With r²SCAN+D3(BJ)-ATM, we obtain for Cs2VOF5 (I4mm) a static dielectric constant ε0 of 5.7.
Calculations on akimotoite (MgSiO3) (R-3, no. 148) (uniaxial [1-100] strain of +1.5%) with DFT-PBEsol yield a static dielectric constant ε0 of 9.9. Experimentally, unstrained MgSiO3 (phase not stated) has a static permittivity of 6 (ceramic, at 1 MHz).
Calculations on Ra4SrO5 (I4/m, no. 87) (using the Ba4SrO5 cell parameters) with DFT-PBEsol yield a static dielectric constant ε0 of 48.5.
With DFT-PBEsol, we obtain for CsAg2RhF6 (R-3, no. 148) (uniaxial [11-20] strain of +0.8%) a static dielectric constant ε0 of 7.1.
Calculations on Cs2HSeI (P2_1/m, no. 11) with DFT (r2SCAN) yield a static dielectric constant ε0 of 5.5.
Calculations on KNaLiVSe4 (I-4) with DFT-PBEsol (remark: doubtful) yield a static dielectric constant ε0 of 12.1.
With DFT-PBEsol, we obtain for CsSrCO3F (P-6m2) (+1.5% biaxial strain in the (11-20) plane) a static dielectric constant ε0 of 7.6.
Calculations on Ta2O5 (Cmmm) with DFT (r2SCAN) (remark: doubtful: two programs disagree under PBEsol) yield a static dielectric constant ε0 of 269.2. When Ta2O5 (phase not stated) is measured, the static permittivity is 25 (298 K, approximate).
Calculations on TiPdPb (F-43m) with DFT (LDA) (remark: doubtful) yield a static dielectric constant ε0 of 30.9.
With DFT (LDA), we obtain for rock-salt SrO (Fm-3m, no. 225) a static dielectric constant ε0 of 18.0. When SrO (Fm-3m) is measured, the static permittivity is 13.3 (273 K, dielectric measurement at 2 MHz).
With DFT (r2SCAN), we obtain for MgZn5S3Se3 (P3m1, no. 156) ((0001)-plane biaxial strain: -1.2%) a static dielectric constant ε0 of 8.4.
Calculations on In3ScO6 (R-3, no. 148) (using the Y3ScO6 cell parameters) with DFT-PBEsol yield a static dielectric constant ε0 of 18.7.